optB88-vdW gives LuZnAlC2 in P-4m2 a calculated VBM–CBM gap of 0.7 eV.

DFT (PBE) gives tetragonal ordered Cs<sub>0.5</sub>Li<sub>0.5</sub>TaO<sub>3</sub> in P4/mmm a calculated VBM–CBM gap of 1.9 eV.

DFT (PBEsol) gives rhombohedral LiNO3 (lithium nitrate) in R-3c (uniaxial strain ∥ [11-20]: +1%, transverse dimensions constant) a calculated VBM–CBM gap of 3.0 eV.

HSE03 gives HfPtS4 in P2/m (+1.5% biaxial strain in the (100) plane, other dimensions held) a calculated VBM–CBM gap of 1.2 eV.

GW (G0W0 from PBE) predicts that cubic ZnO in F-43m has a calculated VBM–CBM gap of 1.7 eV. In experiments on it, the band gap is 3.27 eV (zinc blende).

HSE06@PBE predicts that monoclinic YGaAlN<sub>3</sub> in Cm (uniaxially strained by +3% along [100], zero transverse strain) has a calculated VBM–CBM gap of 3.8 eV.

HSE06@PBE predicts that a nanosheet of ZrPI (under an in-plane biaxial strain of +2%) has a calculated VBM–CBM gap of 2.7 eV.

DFT (PBEsol) predicts that cubic TiNbCo<sub>4</sub> in F-43m ((110) biaxial strain, ε = +3%) has a calculated VBM–CBM gap of 0.0 eV.

HSE06@PBE predicts that clinopyroxene MgGeO<sub>3</sub> in C2/c (at p = 6 GPa) has a calculated VBM–CBM gap of 4.3 eV. Experiment gives MgGeO3 (Pbca) at ambient pressure an optical gap of 5.68 eV (polycrystal, 295 K, diffuse reflectance).

r2SCAN meta-GGA predicts that monoclinic TiPt<sub>2</sub>PdSi<sub>4</sub> in Pm has a calculated VBM–CBM gap of 0.0 eV.

r2SCAN meta-GGA predicts that trigonal CuZnO<sub>2</sub> in P3m1 ([1-100], [0001] shear strain component = +1.12%) has a calculated VBM–CBM gap of 0.0 eV.

WC predicts that AgInCl4 (silver indium chloride) in C2/m has a calculated VBM–CBM gap of 1.7 eV.

HSE06@PBE predicts that PbSiN2 in P3m1 (+0.5% biaxial strain in the (0001) plane) has a calculated VBM–CBM gap of 1.4 eV.

DFT (PBEsol) gives tetragonal CaAu<sub>2</sub>Se<sub>4</sub> in I4<sub>1</sub>/a a calculated VBM–CBM gap of 0.3 eV.

PBE0@PBE gives thortveitite-type In<sub>2</sub>Si<sub>2</sub>O<sub>7</sub> a calculated VBM–CBM gap of 5.2 eV.

PBE0@PBE predicts that rhombohedral ordered NaCl<sub>0.5</sub>Br<sub>0.5</sub> in R-3m has a calculated VBM–CBM gap of 6.1 eV.